crystal & space group & experimental value & functional & volume [A^3/atom] \\
\hline
SiC & P-6m2, #187 & SiC (R3m): volume 10.33 Å³/atom (diffraction) & DFT-PBEsol & 9.0 \\
Zr3STe5 & P3m1, #156 & - & r²SCAN+D3(BJ) & 29.4 \\